DFT results

- manganese(II) titanate (MnTiO3) [R3c, No. 161], -1.5% biaxial strain in the (0001) plane: rigid-ion Morse (force field) volume 10.6 Å³/atom; vs expt.: unstrained MnTiO3 (R-3): volume = 10.89 Å³/atom (diffraction)
- trigonal tellurium [P3221, No. 154]: DFT (r2SCAN) lowest optical phonon at the zone centre (negative if imaginary) 82.29 cm⁻¹
- ordered Mg0.25Zn0.75O [Cm, No. 8], +0.5% uniaxial strain along [001]: SevenNet-l3i5 (machine-learned potential) volume 12.4 Å³/atom
- Mo2Sr3O9 [R-3c, No. 167], at 1.5 GPa: PET-OMat-S (machine-learned potential) volume 13.4 Å³/atom
- Tl4AsF [R-3m, No. 166], +3% uniaxial strain along [11-20], other dimensions held: DFT (PBEsol) (remark: doubtful) density of states within about 0.2 eV of the Fermi level 0.387 states/eV per atom
- Hf2Ti2C3N [R-3m], +1% biaxial strain in the (0001) plane: DFT (PBEsol) volume 11.1 Å³/atom
- Ga3YO6 [R3, No. 146], -2% biaxial strain in the (0001) plane: r2SCAN+D3(BJ)-ATM energy relative to the unstrained cell 11.63 meV/atom, mean in-plane stress, positive in tension -9.017 GPa
- PbNiTh [P-62m, No. 189]: PET-OMat-S (machine-learned potential) lowest optical phonon at the zone centre (negative if imaginary) 43.75 cm⁻¹